Calculated properties

At the DFT (PBE) level, the (110) surface of Fe3Co2Pt (space group P4/mmm) (7.8 Å film) shows a net magnetic moment μ of 2.1 μB per atom.
At the r2SCAN meta-GGA level, the (100) surface of SnSi3 (space group P2/m) (22.8 Å film, hydrogen-capped) shows a CBM depth below vacuum of 3.9 eV.
According to DFT (PBEsol), Ba$_2$PCl (space group #166) has a calculated minimum direct energy gap of 1.025 eV.
At the PET-MAD-S 1.6 (machine-learned potential) level, TaWMoP$_3$ (space group #38) shows an E$_{form}$ of -0.7 eV atom⁻¹.
According to AM05, VPtNi (001) (space group #15) (slab thickness = 10.7 Å) has a work function Φ of 5.0 eV.
Experiment gives RuO2 (Pa-3) a = 4.859 Å (time-of-flight neutron powder diffraction). Experiment gives RuO2 (P42/mnm) a density of 7.05 g/cm³. At the DFT (PBEsol) level, modified-fluorite ruthenium(IV) oxide shows an a-axis length of 4.812 Å, a volumetric mass density of 7.933 g/cm^3, an average nearest-neighbor distance ⟨d$_{NN}$⟩ of 1.970 Å and a shortest interatomic distance of 1.970 Å.
At the DFT (PBEsol) level, CaMgTe2 (space group P3m1) shows a m$_e$* of 0.21 m0.
At the DFT (PBE) level, a mercury substitutional on aluminum (site 2 of 3) in ordered In$_{0.5}$Al$_{1.5}$O$_3$ (space group #146) (1 of 12 replaced) shows a net spin magnetization integrated over the cell of 1 Bohr magnetons and a maximum atom-resolved spin moment of 0.153 Bohr magnetons.
According to HSE06@PBE, Y$_2$HfGeO$_7$ (010) (space group #8) (slab thickness = 13.9 Å) has a calculated energy band gap of 5.3 eV.
At the PBE+D3(BJ) level, a bismuth substitutional on selenium (site 3 of 3) in TiSSe (space group #156) (1 of 12 replaced) shows a density of states within about 0.4 eV of the Fermi energy of 0.368 states/eV per atom.
According to DFT-LDA, CdSnPbCl6 (space group P312) has an E$_{form}$ of -1.2 eV atom⁻¹.
According to rev-vdW-DF2, a two-dimensional crystal of CoCl$_2$ (cobalt(II) chloride) (space group #164) (N = 3 layers) has a maximum atom-resolved spin moment of 2.482 Bohr magnetons.